Q: What does HSE06 give for Al2GeSe4 (P1)?
A: The calculated VBM–CBM gap is 2.46 eV.

Task: estimate the GW (G0W0 from r2SCAN) result for Cs3As2Cl9 (R3m) (start: r²SCAN).
Answer: calculated VBM–CBM gap 4.75 eV

Task: estimate the GW (G0W0 from r2SCAN) result for SrMgS2 (R-3m).
Answer: calculated VBM–CBM gap 4.44 eV

Q: What does r²SCAN give for Au2Ge5Te6Se2 (P-3m1)?
A: The calculated VBM–CBM gap is 0.00 eV.

Task: estimate the r²SCAN result for TiMo3 (Pm-3n).
Answer: calculated VBM–CBM gap 0.00 eV

Q: What does HSE06 give for KSmSe2 (R-3m) (remark: 4f levels left out)?
A: The calculated VBM–CBM gap is 2.63 eV.

Q: What does r2SCAN+rVV10 give for antiperovskite Ba3PbN?
A: The calculated VBM–CBM gap is 0.00 eV.

Q: What does HSE06 give for BaBe2O3 (R3)?
A: The calculated VBM–CBM gap is 4.88 eV.

Q: What does HSE06+D3 give for Sc2CO (I4_1/amd)?
A: The calculated VBM–CBM gap is 0.00 eV.

Task: estimate the HSE06 result for PbZnTeO6 (P312).
Answer: calculated VBM–CBM gap 0.82 eV

Task: estimate the HSE06+D3 result for ZnAl2Se4 (I-4).
Answer: calculated VBM–CBM gap 3.45 eV
In the lab, it shows a band gap of 3.52 eV (13 K, optical energy gap).

Task: estimate the DD-r2SCANH with spin-orbit coupling result for AcOF (F-43m).
Answer: calculated VBM–CBM gap 6.90 eV

Task: estimate the r²SCAN result for ScThN2 (R-3m).
Answer: calculated VBM–CBM gap 0.00 eV

Task: estimate the HSE06 result for Hg2AlTaO6 (R-3).
Answer: calculated VBM–CBM gap 2.62 eV

Q: What does DD-r2SCANH with spin-orbit coupling give for TlTeF5 (Pnma)?
A: The calculated VBM–CBM gap is 7.67 eV.

Task: estimate the DD-RSH-CAM with spin-orbit coupling result for ordered Ga1.125Al0.875O3 (P1).
Answer: calculated VBM–CBM gap 6.98 eV

Task: estimate the HSE06 result for Na5Pb2Cl13 (P-1).
Answer: calculated VBM–CBM gap 2.29 eV

Q: What does GW (G0W0 from r2SCAN) give for β-Li3TaO4 (C2/c) (start: r²SCAN)?
A: The calculated VBM–CBM gap is 7.20 eV.
Measurements on it find a smallest direct gap of 4.85 eV (diffuse reflectance).

Q: What does r²SCAN give for CaLuAg2 (Fm-3m)?
A: The calculated VBM–CBM gap is 0.00 eV.

Q: What does DD-r2SCANH with spin-orbit coupling give for HgCdO2 (C2/m)?
A: The calculated VBM–CBM gap is 2.45 eV.

Task: estimate the HSE06 result for TlTaO3 (Fd-3m).
Answer: calculated VBM–CBM gap 0.99 eV

Q: What does r²SCAN give for CaZn26OS26 (P1)?
A: The calculated VBM–CBM gap is 2.57 eV.

Task: estimate the HSE06 result for Cs2(HF2)I (P4/mbm).
Answer: calculated VBM–CBM gap 5.11 eV

Q: What does HSE06 give for LiAl3Ti2O9 (P-3)?
A: The calculated VBM–CBM gap is 5.01 eV.